Within r²SCAN, ScAl₃N₄ (R3m) (+1.5% biaxial strain in the (0001) plane, other dimensions held) is found to have a calculated minimum direct energy gap of 3.701 eV.

diniobium carbide (P-3m1) (-3.6% uniaxial strain along [0001]) was studied in WC, where its electronic density of states near the Fermi level (within about 0.2 eV) equals 0.552 states/eV per atom and its average vF equals 3.209 10⁵ m/s.

TiPtNi₂ (Cmcm) was studied in PBEsol, where its electronic density of states near the Fermi level (within about 0.2 eV) equals 0.290 states/eV per atom, its GH equals 99.27 GPa, its Hill Young's modulus EH equals 260.7 GPa, its Poisson's ratio (Hill) equals 0.313, its longitudinal wave speed cL in a polycrystal equals 5.518 km s⁻¹ and its vt (polycrystal) equals 2.879 km s⁻¹.

Within PBEsol, strontium orthosilicate (P2₁/m) is found to have a GH of 26.23 GPa, a Hill Young's modulus EH of 69.49 GPa, a Poisson's ratio (Hill) of 0.325, a longitudinal wave speed cL in a polycrystal of 4.822 km s⁻¹ and a vt (polycrystal) of 2.457 km s⁻¹.

Within r2SCAN+D3(BJ)-ATM, TaVMo₂ (Cmmm) is found to have an electronic density of states near the Fermi level (within about 0.2 eV) of 0.747 states/eV per atom and an average vF of 5.421 10⁵ m/s.

Rh3PtGa2 (P2/m) (+3% biaxial strain in the (001) plane) was studied in MACE-MPA-0 (machine-learned potential), where its volume equals 15 Å3/atom.

Within PBEsol, ZnSiN2 (R3m) (at 5 GPa) is found to have a volume of 10 Å3/atom.

Li₂TaNb₅O₁₆ (P1) was studied in LDA (remark: doubtful: it includes the strain energy of another functional's geometry), where its enthalpy of formation equals -3.1 eV/atom.

Within LDA, Al₂B₄N₃P₃ (C222) (remark: doubtful: the gap is so narrow that the bands may be inverted) is found to have an average electron effective mass of 0.21 m_0.

HfGaGe (Imma) was studied in SG4 (remark: doubtful: it relaxed to a cell whose proportions differ from the given one's by over 8%), where its volume equals 17 Å3/atom.

Gd₃GaO (Pm-3m) (-3.6% uniaxial strain along [001]) was studied in r²SCAN (remark: not the ground state), where its magnetic moment per atom equals 4.4 μ_B/atom.

Within HSE06, Ba₂HfO₄ (Pbam) (remark: without LO-TO splitting) is found to have a highest phonon wavenumber at q = 0 (without LO–TO splitting) of 630 cm^-1.

Within PBEsol, SrAlInSnO₆ (R3) is found to have an average electron effective mass of 0.25 m_0.

Ba₂CaNbO₆ (C2/m) was studied in r²SCAN, where its volume equals 15 Å3/atom.

Within MACE-MPA-0 (machine-learned potential), B19 MoIr (Pmma) (-2% biaxial strain in the (001) plane) is found to have a lowest zone-centre optic mode frequency (negative when imaginary) of 106.7 cm^-1.

barium zincate (Cmcm) was studied in r2SCANh, where its calculated minimum direct energy gap equals 3.683 eV.

Cs3KLi2P2 (Pm) (+1.12% shear strain between [001] and [010]) was studied in DD-RSH-CAM, where its calculated minimum direct energy gap equals 2.000 eV.

Within HSE12, wurtzite indium antimonide (+3% shear strain between [0001] and [1-100]) is found to have a calculated band gap of 0.6 eV. In experiments on unstrained InSb (F-43m), the band gap is 0.16 eV.

RhAlI6 (C2) was studied in HSE06+D3, where its mass per unit volume equals 5.290 g cm⁻³, its average nearest-neighbor distance equals 2.669 Å, its a equals 6.873 Å, its lattice parameter b equals 11.90 Å, its c-axis length equals 7.175 Å and its ∠(a, c) of the conventional cell equals 107.4 degrees.

Within PBEsol, CdHg₂Zn₂Se₅ (R3m) is found to have a lowest zone-centre optic mode frequency (negative when imaginary) of 18.78 cm^-1.

Within r²SCAN, W₅Mo (P-3m1) is found to have an electronic density of states near the Fermi level (within about 0.2 eV) of 0.444 states/eV per atom, a ħω_p (directional average) of 7.631 eV, an ωp (basal plane) of 7.636 eV, a bare c-axis plasma frequency ωp,c of 7.620 eV, a ρ × λ (directional average) of 8.314 10⁻¹⁶ Ω m² and a basal-plane resistivity scaling figure of merit (ρ0λ) of 8.314 10⁻¹⁶ Ω m².

RhCd₂ (P4/mmm) was studied in HSE06, where its compression modulus equals 94 GPa.

tin selenide (Fmm2) (at 1 GPa) was studied in rVV10 (remark: without LO-TO splitting), where its highest phonon wavenumber at q = 0 (without LO–TO splitting) equals 157 cm^-1.

Within r²SCAN, Si₄Ge₃Sn (Cm) (-3% biaxial strain in the (001) plane) is found to have a volume of 22 Å3/atom.

Within PBEsol, Pb₄CdSTe₄ (R3m) (+1.2% shear strain between [11-20] and [1-100]) is found to have a lowest zone-centre optic mode frequency (negative when imaginary) of 32.71 cm^-1.

Within r²SCAN, vanadium monoselenide (P6₃/mmc) (remark: not the ground state) is found to have a volume of 19 Å3/atom. As measured, VSe (P63/mmc) has a volume of 16.59 Å³/atom (diffraction).

Sc₃InN₄ (P4/mmm) was studied in LDA, where its volume equals 11 Å3/atom.

Zn₂CdHgSe₄ (I-42m) was studied in HSE06, where its calculated band gap equals 1.3 eV.

Within HSE12s, SrAg2S2 (P-3m1) is found to have a calculated minimum direct energy gap of 1.974 eV.

Within HSE06, SrYAgSe₃ (Cmcm) is found to have a volume of 26 Å3/atom.

Within PBEsol, KTl3Br4 (Pm-3m) is found to have a volume of 35 Å3/atom.

Within r²SCAN, LaIrAs (I41md) (-1% biaxial strain in the (100) plane) is found to have a lowest zone-centre optic mode frequency (negative when imaginary) of 58.09 cm^-1.